Simulation summary

We ran WC on Pd2GeSi (Pmn2_1) and found that its calculated electronic band gap is 0.00 eV.
We ran HSE06@PBE on AuGaO3 (Cc) and found that its calculated electronic band gap is 2.68 eV.
We ran LDA on the (11-20) surface of Pb2SnSSe2 (P3m1) (4.3 Å film) and found that its calculated electronic band gap is 1.26 eV.
When a (010)-oriented slab of zirconium oxide (ZrO2) (about 8 Å thick, with Ti for the outermost Zr) is calculated with PBE, the calculated electronic band gap is 2.31 eV.
When the (100) surface of TiIrO4 (I-4m2) (3.9 Å film) is calculated with vdW-DF2, the calculated electronic band gap is 0.00 eV.
When SnSiGeO6 (P1) is calculated with PBE, the calculated electronic band gap is 2.90 eV.
We ran BLYP+D3(BJ) on the (100) surface of CdZnTe2 (Pmn21) (6.8 Å film) and found that its calculated electronic band gap is 2.09 eV.
We ran vdW-DF-cx on the (110) surface of half-Heusler ZrPdSn (4.5 Å film) (remark: doubtful: the gap is so narrow that the bands may be crossed or inverted) and found that its calculated electronic band gap is 0.09 eV.
We ran PBE0@PBE on the (010) surface of SnGe2N4 (P2_1/m) (6.4 Å film) and found that its calculated electronic band gap is 2.24 eV.
When NaLiTa2O6 (R3) is calculated with HSE06, the calculated electronic band gap is 4.81 eV.
We ran HSE06 on the (100) surface of LiSbTe2 (P-42_1m) (11.0 Å film) (remark: doubtful: the cell's symmetry or starting geometry may have kept it from a lower structure) and found that its calculated electronic band gap is 0.46 eV.
As measured, SnS2 (P-3m1) has a band gap of 2.2 eV (298 K, direct). We ran LDA on 2H-tin(IV) sulfide and found that its calculated electronic band gap is 1.04 eV.
When the (110) surface of Ge2N2O (Cmc2_1) (4.9 Å film) is calculated with PBE0@PBE, the calculated electronic band gap is 4.08 eV.
When bulk SiO2 (quartz, P3121) is measured, the band gap is 9.0 eV (approximate). We ran HSE06@PBE on the (001) surface of low cristobalite (silicon dioxide) (8.8 Å film) and found that its calculated electronic band gap is 5.48 eV.
When the (001) surface of YIn2N3 (Immm) (19.9 Å film) is calculated with PBE, the calculated electronic band gap is 0.00 eV.
We ran LAK on Ga4PBi2Sb (I-42m) and found that its calculated electronic band gap is 0.00 eV.
When bulk CrSi2 (C40, P6222) is measured, the band gap is 0.35 eV (thermal gap, resistivity and Hall effect). When the (0001) surface of CrSi2 (P6422) (6.4 Å film) is calculated with PBE (remark: doubtful), the calculated electronic band gap is 0.00 eV.
When FeSe2 (Pnnm) is measured, the band gap is 0.9 eV. When marcasite-type FeSe2 (Pnnm) is calculated with HSEsol, the calculated electronic band gap is 1.57 eV.
When the (10-10) surface of MnNiS2 (R-3m) (3.8 Å film) is calculated with LDA, the calculated electronic band gap is 0.00 eV.
We ran LDA on a (10-10)-oriented slab of MnPdGe (about 10 Å thick) and found that its calculated electronic band gap is 0.00 eV.
We ran r²SCAN+D3(BJ) on SrLi4CTe (R3m) and found that its calculated electronic band gap is 0.17 eV.
We ran HSEsol on the (010) surface of GeSiN2O (Cm) (8.9 Å film) and found that its calculated electronic band gap is 3.37 eV.
We ran PBE on the (001) surface of NbIrGe (Pnma) (11.2 Å film) and found that its calculated electronic band gap is 0.00 eV.
We ran HSE06@PBE on the (010) surface of sinoite (disilicon dinitride oxide) (11.0 Å film) and found that its calculated electronic band gap is 4.65 eV.
When the (110) surface of La2CuSi (P4/mmm) (5.1 Å film) is calculated with PBE, the calculated electronic band gap is 0.00 eV.
When the (100) surface of Cs2Se3 (Cmc21) (16.2 Å film) is calculated with PBEsol, the calculated electronic band gap is 0.80 eV.
We ran LAK on the (100) surface of SnSi3 (C2/m) (6.6 Å film, hydrogen-capped) and found that its calculated electronic band gap is 1.73 eV.
Experimentally, Na3Bi (6-layer polytype, P63/mmc) has a band gap of 0.07 eV (film, 4 layers, 4.5 K, scanning tunnelling spectroscopy). When the (0001) surface of hexagonal Na3Bi (P63/mmc) (19.2 Å film) is calculated with r²SCAN, the calculated electronic band gap is 0.45 eV.
We ran LDA on the (010) surface of GeSnO4 (Cmmm) (13.3 Å film) and found that its calculated electronic band gap is 0.79 eV.
When bulk AlN (wurtzite, P63mc) is measured, the band gap is 6.2 eV (298 K). When the (10-10) surface of wurtzite aluminum nitride (P6_3mc) (10.8 Å film) is calculated with HSE06@PBE, the calculated electronic band gap is 3.93 eV.
When the (110) surface of chalcopyrite MgSnAs2 (6.5 Å film) is calculated with HSE06@PBE, the calculated electronic band gap is 1.07 eV.
We ran PBE on the (100) surface of GeSc2Se2Te2 (Imm2) (5.7 Å film) and found that its calculated electronic band gap is 0.69 eV.